Computed values

With LDA, we obtain for monoclinic Mn$_{2}$P$_{2}$O$_{7}$ [P2$_{1}$/c, #14] (-1.6% biaxial strain parallel to (001)) (remark: not the ground state) an atomic volume of 11 Å³ per atom. Experimentally, unstrained Mn2P2O7 (C2/m) has a volume of 11.45 Å³/atom (diffraction).